Simulation summary

Q: What does MACE-MPA-0 (machine-learned potential) give for δ-HfN (under biaxial strain of +1.5% in the (001) plane)?
A: The volume per atom is 11.9 Å³ per atom.
In the lab, unstrained HfN (Fm-3m) shows a volume of 11.53 Å³/atom (diffraction).

Task: estimate the PBEsol result for MgZn5O6 (space group R3).
Answer: volume per atom 11.9 Å³ per atom